{"compound": "tetragonal NpWO6", "space_group": "P4/nmm, #129", "method": "r2SCAN+U", "remark": "the magnetic order is undecided", "total magnetic moment per atom [μB/atom]": 0.00}
{"compound": "KBiTi2O6", "space_group": "Pma2", "method": "r²SCAN", "E_form [eV per atom]": -2.67}
{"compound": "NaMgN", "space_group": "Pnma", "method": "r²SCAN", "volumetric mass density [g/cm^3]": 2.65, "decomposition energy (negative if stable) [meV/atom]": 158, "E_coh per atom [eV per atom]": 2.91}
{"compound": "tetragonal LaTiPt6", "space_group": "P4/mmm, #123", "method": "r²SCAN", "total magnetic moment per atom [μB/atom]": 0.00}
{"compound": "trigonal Al2SbTe", "space_group": "P-3m1, #164", "method": "r2SCAN+rVV10", "shear modulus [GPa]": 19, "Young's modulus [GPa]": 48}
{"compound": "tetragonal Ni3ZnAl2", "space_group": "P4/mmm, #123", "system": "spin-orbit: if heavy", "method": "r²SCAN", "minimum over directions of the phonon-limited resistivity ρ at room temperature (r2SCAN, with SOC correction if any) [μΩ·cm]": 7.06, "maximum-to-minimum directional resistivity ratio from r2SCAN with any spin-orbit coupling correction": 1.02, "ρph(77 K) from Ziman's resistivity formula [μΩ·cm]": 1.09, "d ln ρe-ph/dT at room temperature (r2SCAN, SOC-corrected where applicable) [% per K]": 0.367, "τ_Drude (300 K, r2SCAN, SOC-corrected where applicable) [fs]": 16.1, "unscreened free-carrier plasma energy (r2SCAN meta-GGA, any SOC correction included) [eV]": 6.54}
{"compound": "triclinic ordered Mg5.5Zn0.5NO10H7F4", "space_group": "P1, #1", "method": "r2SCAN+rVV10", "shear modulus [GPa]": 21, "Young's modulus [GPa]": 56}
{"compound": "B2P2O7F2", "space_group": "R-3", "method": "G0W0 from r2SCAN", "calculated minimum direct band gap (G0W0+SOC) [eV]": 11.35, "calculated ΔEg (direct minus fundamental, SOC-corrected G0W0) [eV]": 0.00}
{"compound": "hexagonal WBO3", "space_group": "P6_322, #182", "method": "Boltzmann equation in r2SCAN+U", "remark": "without scattering by spins", "ratio of κph along the most conductive direction to that along the least conductive (300 K, Boltzmann equation, r²SCAN+U)": 1.07, "smallest principal value of the lattice thermal conductivity tensor at room temperature from the Boltzmann transport equation with r²SCAN+U [W/(m·K)]": 27.15, "orientation-averaged phonon thermal conductivity at room temperature from r²SCAN+U Boltzmann transport calculations [W/(m·K)]": 27.83, "orientationally averaged lattice contribution to the thermal conductivity for a crystallite size of 20 nm at room temperature (DFT+U, r2SCAN functional) [W/(m·K)]": 6.5}
{"compound": "orthorhombic sodium tetrafluoroberyllate (Na2BeF4)", "space_group": "Ama2, #40", "method": "r2SCAN, of the electrons alone, at long wavelengths", "linear birefringence": 0.004, "refractive index n": 1.341}
{"compound": "rhombohedral GeSb2Te (0001) surface", "space_group": "R3m, #160", "method": "r²SCAN", "γ_surf [J/m2]": 0.06}
{"compound": "monoclinic Mg2Pt3O8", "space_group": "C2/m, #12", "method": "DD-r2SCANH with spin-orbit coupling", "calculated energy gap [eV]": 3.47}
{"compound": "cubic LiMoOsIr", "space_group": "F-43m, #216", "method": "r2SCAN+rVV10", "E_form [eV per atom]": -0.08}
{"compound": "alpha-magnesium hydride", "method": "r²SCAN", "E_form [eV per atom]": -0.27, "lab value": "formation enthalpy -75.3 kJ/mol, or -0.26 eV/atom (rutile)"}
{"compound": "tetragonal Ti9Si7", "space_group": "I-42m, #121", "system": "spin-orbit: if heavy", "method": "r²SCAN", "300 K resistivity of 8-nm-wide square nanowires from r2SCAN, corrected for spin-orbit interaction where applicable [μΩ·cm]": 40.7}
{"compound": "cubic ZnGa6SiAs8 (110) surface", "space_group": "F-43m, #216", "method": "r²SCAN", "E_vac − E_VBM [eV]": 4.92}
{"compound": "monoclinic Mg5Hf9N14", "space_group": "C2/m, #12", "method": "r²SCAN", "total magnetic moment per atom [μB/atom]": 0.00}
{"compound": "monoclinic Cs2GeTe3 (20-1) surface", "space_group": "C2/m, #12", "method": "r2SCAN+rVV10", "γ_surf [J/m2]": 0.21}
{"compound": "tetragonal CaLaPt", "space_group": "P4/mmm, #123", "method": "the Boltzmann equation for a metal (r2SCAN, scaled by Ziman's formula, with PBEsol's spin-orbit correction)", "ρph(77 K) from Ziman's formula (r2SCAN, with any SOC correction) [μΩ·cm]": 6.00}
{"compound": "tetragonal MnNiAl2", "space_group": "P4/mmm, #123", "method": "r²SCAN", "incompressibility [GPa]": 117}
{"compound": "tetragonal tantalum disilicide (TaSi2)", "space_group": "I4/mmm, #139", "system": "(105) facet", "method": "GGA-PBEsol", "WF [eV]": 4.36, "lab value": "TaSi2 (P6222): work function 4.71 eV (298 K)"}
{"compound": "Cu4Si", "space_group": "P213", "method": "r²SCAN", "hyperbolic bandwidth [eV]": 0.00, "C*": 5, "lightness L*": 84, "colour coordinate a*": -4, "yellowness (b*)": 3, "lowest principal plasma energy [eV]": 3.54}
{"compound": "Hf3ON3", "space_group": "I-43m", "method": "r²SCAN", "volumetric mass density [g/cm^3]": 10.71, "decomposition energy (negative if stable) [meV/atom]": 107, "E_coh per atom [eV per atom]": 7.39, "total DOS at the Fermi energy [per eV per atom]": 0.22}
{"compound": "tetragonal Pt2TiO4", "space_group": "I4_1/amd, #141", "method": "r2SCAN+U", "volumetric mass density [g/cm^3]": 8.22, "decomposition energy (negative if stable) [meV/atom]": 269}
{"compound": "orthorhombic NiZn2", "space_group": "Pnma, #62", "method": "r²SCAN", "total magnetic moment per atom [μB/atom]": 0.00}
{"compound": "rhombohedral SbPo2Te2", "space_group": "R-3m, #166", "method": "rev-vdW-DF2", "atomic volume [Å³/atom]": 34.0}
{"compound": "orthorhombic Sc3HfN4", "space_group": "Cmmm, #65", "method": "the Boltzmann equation for a metal (r2SCAN, scaled by Ziman's formula, with PBEsol's spin-orbit correction)", "ρph(77 K) from Ziman's formula (r2SCAN, with any SOC correction) [μΩ·cm]": 0.43}
{"compound": "monoclinic NaAsS2", "space_group": "Cc, #9", "method": "r2SCAN+rVV10", "atomic volume [Å³/atom]": 23.0, "lab value": "NaAsS2 (P21/c): volume 23.13 Å³/atom (diffraction)"}
{"compound": "ScAl3O6", "space_group": "R3", "method": "r²SCAN", "volumetric mass density [g/cm^3]": 4.00, "decomposition energy (negative if stable) [meV/atom]": 56, "E_coh per atom [eV per atom]": 6.57}
{"compound": "Heusler Co2MnGa", "space_group": "Fm-3m, #225", "method": "r²SCAN", "atomic volume [Å³/atom]": 11.4}
{"compound": "tetragonal rubidium disilicate (Rb2Si2O5)", "space_group": "P4_2/nmc, #137", "method": "HSE", "calculated smallest direct gap [eV]": 6.23, "bandgap calculated with spin–orbit coupling (SOC) [eV]": 6.23}
{"compound": "monoclinic RbCdInSe3", "space_group": "C2/c, #15", "method": "r2SCAN+rVV10", "E_form [eV per atom]": -0.99}